DFT results

Q: What does DFT (LDA) give for Zn$_4$Si$_3$GeN$_8$ (#1)?
A: The conduction-band effective mass is 0.32 m₀.

Task: estimate the DFT-PBEsol result for Ag substituting for Ni (16-fold site) in AuBe5-type ZrNi5 (F-43m) (20% Ag).
Answer: lattice parameter a 6.742 Å, average distance from the dopant site to its 16 nearest neighbors 2.826 Å and change in cell volume per atom 6.306 %

Task: estimate the rev-vdW-DF2 result for a sheet of HfZr3Se8 (P-3m1) (3 layers) (remark: doubtful: the gap is so narrow that the bands may be inverted).
Answer: hole conductivity effective mass (directional harmonic mean) 0.177 m₀

Q: What does DFT-PBE give for the point defect Vac$_\text{Sb}$ (q = 0) in LaSb$_2$As$_3$ (#187) (supercell of 24 atoms)?
A: The mean outward NN displacement Δr around the defect is 0.099 Å and the maximum displacement of a host atom from its unrelaxed position is 0.224 Å.

Q: What does WC+SOC give for a freestanding sheet of CoSBr (#59) (1-layer-thick film) (remark: doubtful: differences from other cells or methods may come from unequal k-meshes, smearings or other settings)?
A: The average DOS within approximately ±0.2 eV of the Fermi level is 0.331 states/eV per atom.

Q: What does DFT-PBEsol give for In$_4$AlP$_4$As (#160)?
A: The lowest optical phonon frequency at Γ (imaginary shown as negative) is 35.38 cm⁻¹.

Task: estimate the DFT-r2SCAN result for the (100) surface of B19 MoIr (Pmma) (11.1 Å film) (remark: doubtful: it includes the strain energy of another functional's geometry).
Answer: surface energy per unit area 2.69 J m-2

Task: estimate the PW91 result for a (100)-oriented TiVO$_4$ surface (#113) (d$_{slab}$ = 4.6 Å).
Answer: magnetic moment 0.17 μB/atom

Q: What does HSE06@PBE give for a sheet of HgSbS3 (P-1) (2 layers)?
A: The ionization energy is 6.71 eV.

Task: estimate the rVV10 result for a sheet of α-GeSe (Pnma) (3 layers).
Answer: cleavage energy 0.50 J m-2

Task: estimate the HSEsol result for a (0001)-oriented hexagonal ZnTiO$_3$ surface (d$_{slab}$ = 18.4 Å).
Answer: E$_{vac}$ − E$_{CBM}$ 2.64 eV

Q: What does PBE+D3(BJ) give for NbOBrI (C2)?
A: The volume per atom is 25.1 Å³/atom.

Task: estimate the DFT-PBE result for Al2PN (P-4m2).
Answer: average DOS within approximately ±0.4 eV of the Fermi level 0.087 states/eV per atom

Task: estimate the SevenNet-l3i5+D3(BJ) (machine-learned potential) result for a freestanding sheet of ZrSn$_3$S$_8$ (#12) (1-layer-thick film).
Answer: formation energy -0.72 eV atom⁻¹

Q: What does vdW-DF-C09 give for the point defect Br$_\text{Se}$ (site 3 of 3) in ordered SnS$_{1.25}$Se$_{0.75}$ (#156) (dopant: Br, 16.7%) (remark: doubtful)?
A: The net spin magnetization integrated over the cell is 0.204 μB and the largest single-site spin moment (m$_{max}$) is 0.078 μB.

Q: What does DFT-HSE06 give for ordered In$_{0.5}$Ga$_{0.5}$N (#156)?
A: The calculated largest energy gap near the Fermi level is 1.219 eV and the calculated electronic gap between occupied and empty levels is 1.219 eV.
Experimentally, In0.5Ga0.5N (alloy, wurtzite, P63mc) has a band gap of 1.75 eV (film, 295 K, optical absorption).